Calculations on K3Ag3Sb2 (R-3m) with DD-RSH-CAM yield a calculated largest energy gap near the Fermi level of 1.962 eV and a calculated gap between the highest occupied and lowest unoccupied levels of 1.962 eV.

With GGA-PBEsol, we obtain for a neutral Ag-on-Al antisite (next to 2 Ag and 10 Al) in Ag5Al7 (P2/m) (24-atom cell, Al-rich) (remark: doubtful) an E_form of 0.03 eV.

Calculations on a nanosheet of ZrSnS2Te2 with GGA-PBEsol (remark: doubtful) yield an E_vac − E_F of 5.43 eV.

Calculations on the (100) surface of SrNiGe3 (I4mm) (4.3-Å-thick slab) with GGA-PBEsol yield a surface energy of 0.93 J m-2.

Calculations on gallium replacing germanium (Ga_Ge) (next to 2 Ni and 1 Pt) in Zr2PtNiGe4 (Pm) (on 1 of 16 sublattice sites) with r²SCAN yield a mean density of states in a window of roughly ±0.4 eV centred on E_F of 0.436 states/eV per atom.

With optPBE-vdW, we obtain for the (100) surface of Ir3Ni (I4/mmm) (5.6-Å-thick slab) an E_vac − E_F of 5.54 eV.

Calculations on antimony replacing zirconium (Sb_Zr) in ZrSiO4 (I4_1/amd) (on 1 of 8 sublattice sites) with r2SCAN+D3(BJ) yield a calculated largest energy gap near the Fermi level of 2.497 eV and a calculated gap between the highest occupied and lowest unoccupied levels of 0.494 eV. Experiment gives undoped ZrSiO4 (I41/amd) a band gap of 7.1 eV (estimate from synchrotron-excited luminescence spectra).

Calculations on gallium replacing boron (Ga_B) in SrB2PtO6 (R-3) (on 1 of 8 sublattice sites) with r2SCAN+rVV10 yield a substitution energy of 2.50 eV.

Calculations on the (010) surface of Fe5PtPdNi3 (Amm2) (3.6 Å film) with SOGGA yield an E_vac − E_F of 4.69 eV.

With r²SCAN, we obtain for the (100) surface of La3AuAg3 (Imm2) (7.4 Å film) a mean density of states in a window of roughly ±0.2 eV centred on E_F of 0.834 states/eV per atom.

With r2SCAN+rVV10, we obtain for the (100) surface of beta-BiFeO3 (Pnma) (11.1-Å-thick slab) (remark: not the ground state) a net magnetic moment μ of 1.00 μB per atom.

Calculations on CsLiTlBi (R3m) with PET-MAD-S 1.6 (machine-learned potential) yield a bulk elastic modulus of 18 GPa.

With HSE, we obtain for a neutral vanadium vacancy defect (Va_V) (12-fold site) in Ti5V8 (R-3m) (Ti-rich limit, 52-atom supercell) (remark: doubtful: it includes the strain energy of another functional's geometry) an E_form of -0.39 eV.

With HSE, we obtain for CdGaAsS (R3m) a calculated bandgap of 1.35 eV.

With PET-OMat-S (machine-learned potential), we obtain for TiV3Ru8Ni4 (I4/mmm) a transverse wave speed c_T in a polycrystalline solid of 3.430 km s⁻¹ and a Debye temperature from elastic constants of 484.8 K.

Calculations on lanthanum replacing strontium (La_Sr) in SrMgPt2Zn (I-4m2) (on 1 of 5 sublattice sites) with r²SCAN yield a substitution energy of -0.68 eV.